First-principles data

orthorhombic Ru3Pd3Al5Sn (space group Cmm2) was studied in r²SCAN, where its volume equals 14.3 Å³/atom.

hexagonal MgIn2S4 (space group P63mc) was studied in r2SCAN+D3(BJ), where its volume equals 23.3 Å³/atom. In the lab, MgIn2S4 (Fd-3m) shows a volume of 21.80 Å³/atom (diffraction).

B2 MnPd (space group Pm-3m) (biaxial ε∥ = -1.2%, (001) plane) was studied in WC (remark: not the ground state), where its volume equals 14.6 Å³/atom. In the lab, unstrained MnPd (Pm-3m) shows a volume of 15.63 Å³/atom (diffraction).

Within HSE06, trigonal NaIrS2 (space group P-3m1) is found to have a volume of 17.9 Å³/atom.

Within SevenNet-l3i5 (machine-learned potential), monoclinic Ti4Co2AgIn4 (space group P2/m) is found to have a volume of 18.0 Å³/atom.

Within MACE-MPA-0 (machine-learned potential), trigonal Ca2Au2AsSb (space group P3m1) is found to have a volume of 24.2 Å³/atom.

tetragonal FePt4Zn (space group P4/mmm) (biaxial ε∥ = -1.5%, (001) plane) was studied in r²SCAN, where its volume equals 14.3 Å³/atom.

IrRhSi2 (space group P21/m) (+1% biaxial strain in the (010) plane) was studied in SevenNet-l3i5 (machine-learned potential), where its volume equals 14.2 Å³/atom.

vacancy-ordered double perovskite Cs2PtCl6 (space group Fm-3m) (+0.8% [110] uniaxial strain) was studied in vdW-DF3-opt1, where its volume equals 28.2 Å³/atom. In experiments on unstrained Cs2PtCl6 (Fm-3m), the volume is 29.35 Å³/atom (diffraction).

Within SOGGA, tetragonal YLa2O4Cl (space group P4/mmm) is found to have a volume of 17.5 Å³/atom.

trigonal YLuAl2O6 (space group P-3m1) was studied in PBEsol, where its volume equals 11.5 Å³/atom.

Within MACE-MPA-0 (machine-learned potential), tetragonal YInOSe2 (space group P4/nmm) is found to have a volume of 22.0 Å³/atom.

orthorhombic EuAu (space group Cmcm) was studied in PET-OMat-S (machine-learned potential), where its volume equals 27.9 Å³/atom.

Within PBEsol, cubic Yb2FeH6 (space group Fm-3m) is found to have a volume of 8.7 Å³/atom.

Within r²SCAN, tetragonal Ti4NiRh (space group P4/mmm) is found to have a volume of 14.9 Å³/atom.

Within MACE-MPA-0 (machine-learned potential), Ag3Te6BrCl2 (space group P1) (at 1.5 GPa) (remark: doubtful) is found to have a volume of 28.6 Å³/atom.

Within PBEsol, tetragonal Nb5CuAl4 (space group P4/mmm) is found to have a volume of 16.0 Å³/atom.

Within PBEsol, tetragonal La2NiAl4Ge2 (space group I4/mmm) (biaxial ε∥ = +2.4%, (100) plane) is found to have a volume of 20.3 Å³/atom.

tetragonal FePt2Ga (space group P4/mmm) was studied in PET-OMat-S (machine-learned potential), where its volume equals 14.5 Å³/atom.

Within WC, RbCdBiBr6 (space group P312) (remark: doubtful: it relaxed to a cell whose proportions differ from the given one's by over 8%) is found to have a volume of 35.6 Å³/atom.

tetragonal Mg2ScO4 (space group I4/mmm) was studied in PBEsol, where its volume equals 12.2 Å³/atom.

Within PBEsol, rock-salt GaTe (4 GPa) is found to have a volume of 23.0 Å³/atom. Experiment gives GaTe (C2/m) at ambient pressure a volume of 29.94 Å³/atom (diffraction).

rhombohedral Ga6O (space group R-3m) was studied in MACE-MPA-0 (machine-learned potential), where its volume equals 21.2 Å³/atom.

Within PBEsol, monoclinic Na3Mn2BiO6 (space group C2/m) (10 GPa) is found to have a volume of 11.1 Å³/atom.